{"formula": "MnFe5Ga6", "sg": "#71", "xc": "HSE03", "remark": "not the ground state", "theoretical band gap [eV]": 0.00}
{"formula": "Ge5Si4C", "sg": "#44", "case": "-3% biaxial strain in the (001) plane", "xc": "GGA-PBEsol", "volume [Å³/atom]": 18.4}
{"formula": "Ta2RuPt", "sg": "#65", "xc": "GGA-PBEsol", "volume [Å³/atom]": 15.7}
{"formula": "Mn3FePd4", "sg": "P2/m", "case": "-1% biaxial strain in the (001) plane", "xc": "vdW-DF2", "magnetic moment [μB/atom]": 1.94}
{"formula": "Co5CuTi6", "sg": "Cmmm", "case": "+1% biaxial strain in the (100) plane", "xc": "EAM (force field)", "volume [Å³/atom]": 14.4}
{"formula": "Li2ScInS4", "sg": "P2221", "xc": "optPBE-vdW", "remark": "doubtful: it includes the strain energy of another functional's geometry", "formation energy [eV/atom]": -1.43}
{"formula": "Co5Ga6", "sg": "#71", "case": "-2% uniaxial strain along [100]", "xc": "r²SCAN", "volume [Å³/atom]": 12.1}
{"formula": "TiC", "sg": "#194", "case": "at 4 GPa", "xc": "MEAM (force field)", "volume [Å³/atom]": 10.9, "experimental value": "TiC (Fm-3m) at ambient pressure: volume = 10.13 Å³/atom (diffraction)"}
{"formula": "Ni4HfSi3", "sg": "Cmm2", "xc": "GGA-PBEsol", "remark": "without LO-TO splitting", "highest zone-center phonon [cm-1]": 389}
{"formula": "VAl8", "sg": "#139", "xc": "GGA-PBEsol", "volume [Å³/atom]": 15.6}
{"formula": "Ti4Nb4W4CoCu3", "sg": "P-43m", "xc": "GGA-PBEsol", "volume [Å³/atom]": 15.1}
{"formula": "RhRuAl", "sg": "#69", "xc": "GGA-PBEsol", "density of states within about 0.2 eV of the Fermi level [states/eV per atom]": 0.828}
{"formula": "CdMgSSe", "sg": "#25", "xc": "GGA-PBEsol", "theoretical band gap [eV]": 1.41}
{"formula": "Sr2CaCoS6", "sg": "#14", "case": "spins ferromagnetic", "xc": "r²SCAN", "formation energy [eV/atom]": -1.39}
{"formula": "Cs2InCl5", "sg": "#123", "xc": "MN12-SX", "theoretical smallest direct gap [eV]": 3.826}
{"formula": "Sc3NiZn2", "sg": "P-3m1", "case": "at 3 GPa", "xc": "GGA-PBEsol", "volume [Å³/atom]": 16.5}